First-principles data

As measured, Au2P3 (C2/m) has a volume of 18.77 Å³/atom (diffraction).
Task: estimate the PBEsol result for Au2P3 [C2/m].
Answer: cell volume per atom 18.5 A^3/atom